With PBEsol, we obtain for the NaSr$_{4}$O$_{4}$F(110) surface [I4/m] an E$_{surf}$ of 0.7 J/m².
With r2SCAN, we obtain for L12 FePd3 [Pm-3m] a volume of 14 Å3/atom.
With r2SCAN, we obtain for CoNi$_{3}$Ge$_{2}$Si$_{2}$ [Pmn2$_{1}$] a modulus of elasticity in shear of 80 GPa and an elastic modulus (E) of 209 GPa.
With HSE06, we obtain for ZnSc4Ga2GeS12 [P21] a theoretical band gap E$_{g}$ of 2.7 eV.
Calculations on the HfW$_{2}$B$_{3}$(120) surface [Pnma] with r2SCAN yield an E$_{surf}$ of 2.9 J/m².
With HSEsol, we obtain for Sn$_{3}$O$_{4}$ [P4$_{2}$/mbc] a magnetization M of 0.0 μB/atom.
Calculations on Ta$_{6}$In$_{3}$C$_{4}$ [P$\bar{3}$m1] with r2SCAN yield a modulus of elasticity in shear of 111 GPa and an elastic modulus (E) of 279 GPa.
Calculations on the ($\bar{1}$11) facet of FeGe$_{16}$Si$_{6}$O$_{44}$(PO$_{4}$) [P1] with r2SCAN (remark: may be polar) yield an E$_{surf}$ of 1.3 J/m².
With r2SCAN, we obtain for ZrTaVIr3Sn2Bi [Cm] a magnetization M of 0.0 μB/atom.
Calculations on the Mn$_{2}$FeRh$_{3}$(10$\bar{1}$2) surface [P$\bar{3}$m1] with r2SCAN yield a work function of 4.5 eV.
With the study of doping limits (r2SCAN+rVV10, against HSE06's band edges), we obtain for In$_{2}$GaAlAs$_{4}$ [R3m] a p-type dopability limit above the valence band edge of -0.60 eV and an n-type doping limit below the conduction band minimum of -0.71 eV.
When ScVO4 (I41/amd) is measured, the optical gap is 3.49 eV (77 K, lowest band of the luminescence excitation spectrum). With HSE06, we obtain for ScVO$_{4}$ [C2/m] a theoretical band gap E$_{g}$ of 4.4 eV.
Calculations on Ba2NiGe2 [P-1] with r2SCAN yield a theoretical density of 5.64 g/cc, an energy relative to competing phases of 69 meV/atom, an E$_{coh}$ of 3.84 eV/atom and a density of states at the Fermi level of 0.32 per eV per atom.
Calculations on Nb$_{2}$Mo$_{3}$S$_{8}$Cl$_{2}$ [R3m] with HSE06+D3 yield a theoretical direct gap E$_{g}$^dir of 1.22 eV and a theoretical density of 5.16 g/cc.
Calculations on Cu$_{5}$Au$_{3}$Te [P4/nmm] with r2SCAN yield an enthalpy of formation of 0.0 eV/atom.
Calculations on Li$_{4}$CaIn$_{2}$GeTe$_{4}$S$_{4}$ [P$\bar{4}$2m] with r2SCAN yield an enthalpy of formation of -1.0 eV/atom.
With r2SCAN, we obtain for Ca$_{6}$Lu$_{2}$O$_{9}$ [P$\bar{3}$m1] a magnetization M of 0.0 μB/atom.
With r2SCAN, we obtain for HfNb$_{3}$Se$_{2}$ [Cm] a modulus of elasticity in shear of 51 GPa and an elastic modulus (E) of 129 GPa.
Calculations on Sc$_{2}$MoO$_{6}$ [P4$_{2}$/mnm] with r2SCAN yield a bulk modulus B$_{0}$ of 196 GPa.
With the study of a defect (r2SCAN+rVV10, against HSE06's band edges), we obtain for a H interstitial in Cd$_{3}$ZnTe$_{4}$ [I$\bar{4}$2m] a defect formation energy at mid-gap under the most favorable growth conditions of 1.95 eV.
With an optimally tuned hybrid (PBE-based), we obtain for antiperovskite Na$_{3}$OCl a min. direct gap minus E$_{g}$ (optimally tuned hybrid DFT) of 0.00 eV, a tuned SR EXX fraction of 31.8 % and a mean-square spread of the Wannier orbital chosen for optimal tuning of 1.54 Å².
With PBE0, we obtain for Na2Ge2O3 [I213] a theoretical direct gap E$_{g}$^dir of 2.61 eV, a theoretical density of 3.85 g/cc and an energy relative to competing phases of 134 meV/atom.
With r2SCAN, we obtain for CsIr$_{2}$Al$_{9}$ [P6/mmm] a theoretical density of 5.31 g/cc, an energy relative to competing phases of 27 meV/atom, an E$_{coh}$ of 4.42 eV/atom and a density of states at the Fermi level of 0.26 per eV per atom.
Calculations on the Zr$_{2}$CuBi$_{3}$(001) surface [P$\bar{4}$m2] (sites: 1) with RPA, on RPBE's structures yield a RPA adsorption energy of S of -1.08 eV.
Calculations on ScB2C [P42/mbc] with r2SCAN yield a volume of 9 Å3/atom.
With r2SCAN+rVV10, we obtain for PtIn$_{2}$Te$_{2}$Se$_{2}$ [P3m1] a magnetization M of 0.0 μB/atom.
Calculations on RhIr$_{4}$ [I4/m] with r2SCAN yield an enthalpy of formation of 0.0 eV/atom.
With r2SCAN, we obtain for Cu$_{2}$Ni$_{2}$Mo$_{3}$O$_{12}$ [Pnma] a theoretical direct gap E$_{g}$^dir of 0.30 eV.
Calculations on the Na$_{3}$SrBi$_{4}$OSe$_{7}$(010) surface [P1] with r2SCAN (remark: on the second side of (010), with the saddle 0.42 eV below the gas) yield a kinetic barrier to dissociative adsorption of H$_{2}$O gas with the r2SCAN meta-GGA of 0.00 eV.
Calculations on α-B$_{2}$O$_{3}$ with r2SCAN yield a self-trapping energy for holes of 0.83 eV and an ε$_{STH}$ − ε$_{VBM}$ of 2.25 eV.
With r2SCAN, we obtain for the CoNi(111) surface [Pmma] a work function of 4.8 eV.
Calculations on CuNb$_{2}$O$_{6}$ [I222] with r2SCAN+U yield a magnetization M of 0.0 μB/atom.